Calculations on MoW2 in Fmmm, #69 with PET-OMat-S (machine-learned potential) yield a formation energy of -0.01 eV/atom. Calculations on LiGaSSe in P-6m2 (on the lattice of InGaSSe) with optB88-vdW yield a calculated band gap of 0.00 eV. Calculations on Zn2SrGe2 in I4/mmm, #139 (at 0.5 GPa) with GGA-PBE yield a lattice constant a of 4.421 Å, a lattice constant c of 10.67 Å, a density of 5.792 g/cm³ and a mean distance to the nearest neighbour of 2.745 Å. In the lab, Zn2SrGe2 (I4/mmm) at ambient pressure shows a = 4.37, c = 10.61 Å. With LDA, we obtain for ordered ZnS0.875Se0.125 in P3m1, #156 (+1% [0001] uniaxial strain) a calculated band gap of 1.51 eV. With GGA-PBE, we obtain for Ni4Ti4Si7 in I4/mmm, #139 a largest spin moment on one atom of 0.000 μB. Calculations on HfAl2MgO6 in R32, #155 with MACE-MPA-0+D3(BJ) (machine-learned potential) yield a volume of 9.4 Å³/atom. Calculations on scandium orthotantalate in P-4m2, #115 with GGA-PBEsol yield a density of 7.725 g/cm³, a mean distance to the nearest neighbour of 2.010 Å, a lattice constant a of 3.480 Å, a lattice constant c of 5.145 Å and a mean distance from the Sc site to its 4 nearest neighbours of 2.047 Å. Calculations on MgNa4Te2Cl2 in I4/mmm, #139 (-1.5% [110] uniaxial strain) with SevenNet-l3i5 (machine-learned potential) yield an energy relative to the unstrained cell of 0.532 meV/atom and a uniaxial stress, positive in tension of -0.434 GPa. Calculations on LiNbO3-type zinc metagermanate in R3c, #161 with r²SCAN yield a hole mass (harmonic mean over directions) of 2.459 m_e. With GGA-PBEsol, we obtain for CuY2NaS4 in Cmcm, #63 a volume of 20.9 Å³/atom. With revTPSS, we obtain for Sn2Cu3Ni3 in Pm, #6 a calculated band gap of 0.00 eV. With GGA-PBE, we obtain for Sn2CuAgNi4 in P4/mmm, #123 (sheared by +2.25% between the [100] and [001] axes) a density of states within about 0.2 eV of the Fermi level of 0.596 states/eV per atom, an energy relative to the unstrained cell of 1.711 meV/atom and a shear stress of 1.788 GPa. Calculations on Ta8C3N5 in Pmmm, #47 (Pmmm-ordered, unlike-pair fraction 58%) with GGA-PBE yield a formation energy of -0.81 eV/atom. With GGA-PBE, we obtain for CuNi in C2/m, #12 a density of states within about 0.2 eV of the Fermi level of 1.088 states/eV per atom, a mean Fermi velocity of 2.384 10⁵ m/s, a spin polarisation near the Fermi level of -48.41 % and a largest spin moment on one atom of 0.256 μB. With r²SCAN, we obtain for HfNbC2 in P4/mmm (remark: without LO-TO splitting) a highest zone-center phonon of 618 cm-1. With SevenNet-l3i5 (machine-learned potential), we obtain for Pd6PtFe7 in P4/mmm, #123 ((001)-plane biaxial strain: -0.75%) a volume of 14.0 Å³/atom. With MACE-MPA-0 (machine-learned potential), we obtain for dibismuth tetroxide in Fm-3m, #225 a volume of 14.2 Å³/atom. Experiment gives BiO2 (P21/m) a volume of 23.80 Å³/atom (298 K, diffraction). With PBE+D3(BJ), we obtain for WSSe in P-6m2 (at 1.5 GPa) a lattice constant a of 3.200 Å, a lattice constant c of 24.53 Å, a density of 9.003 g/cm³, a mean distance to the nearest neighbour of 2.456 Å, a shortest distance from Se to its first shell of neighbours of 2.518 Å and a longest distance from Se to its first shell of neighbours of 2.524 Å. Calculations on AlMn3 in I4/mmm, #139 ((001)-plane biaxial strain: +1%) with r²SCAN yield a magnetic moment of 0.51 μB/atom. With PET-OMat-S (machine-learned potential), we obtain for Pd3Co5Fe8 in Cmm2, #35 ((001)-plane biaxial strain: -1.5%) an energy relative to the unstrained cell of 4.776 meV/atom and a mean in-plane stress, positive in tension of -4.038 GPa. Calculations on CoNiSi4 in Fd-3m with GGA-PBEsol yield a density of states within about 0.4 eV of the Fermi level of 0.202 states/eV per atom. Calculations on AgLiCl2 in R-3m (+0.5% uniaxial strain along [0001]) with GGA-PBEsol yield a mean transverse strain of -0.224 %. Calculations on Zr2PbMgO6 in Pmm2, #25 with GGA-PBEsol yield a formation energy of -2.70 eV/atom. With GFN1-xTB (tight binding), we obtain for ordered Sn0.25Ge0.375Si0.375 in P3m1, #156 a shear modulus (Hill average) of 17.89 GPa, a Young's modulus (Hill average) of 49.19 GPa, an elastic constant C11 of 85.82 GPa, an elastic constant C12 of 57.51 GPa, an elastic constant C13 of 43.93 GPa and an elastic constant C33 of 132.4 GPa. With SevenNet-l3i5 (machine-learned potential), we obtain for Co2Rh3Ru in C2/m, #12 ((001)-plane biaxial strain: -1.2%) an energy relative to the unstrained cell of 5.758 meV/atom and a mean in-plane stress, positive in tension of -6.065 GPa. Calculations on AlGaNAs in P3m1, #156 with RPBE yield a calculated band gap of 0.00 eV. With MACE-MPA-0 (machine-learned potential), we obtain for Al3Cu3AgPt5 in P2/m, #10 (remark: without LO-TO splitting) a highest zone-center phonon of 263 cm-1. With GGA-PBEsol, we obtain for VWCrO6 in P-421m, #113 ((001)-plane biaxial strain: +1.2%) a strain normal to the (001) plane of -0.988 %. Calculations on Mn4O3S3 in R32, #155 (+3% (0001) biaxial strain, out-of-plane dimension fixed) with GGA-PBE yield a largest spin moment on one atom of 4.064 μB and a mean in-plane stress, positive in tension of 5.447 GPa. With revPBE, we obtain for B2 RuAl in Pm-3m a density of states within about 0.2 eV of the Fermi level of 0.830 states/eV per atom and a mean Fermi velocity of 5.337 10⁵ m/s. Calculations on BaPbSn2S6 in P4/mmm with GGA-PBEsol yield a density of 5.207 g/cm³, a mean distance to the nearest neighbour of 2.683 Å, a lattice constant a of 4.972 Å, a lattice constant c of 9.989 Å and a mean distance from the S site to its 2 nearest neighbours of 2.503 Å. Calculations on Bi2SnSr in I4/mmm, #139 (-1.6% [110] uniaxial strain) with GGA-PBEsol yield a density of states within about 0.2 eV of the Fermi level of 0.587 states/eV per atom, an energy relative to the unstrained cell of 1.173 meV/atom and a uniaxial stress, positive in tension of -0.887 GPa.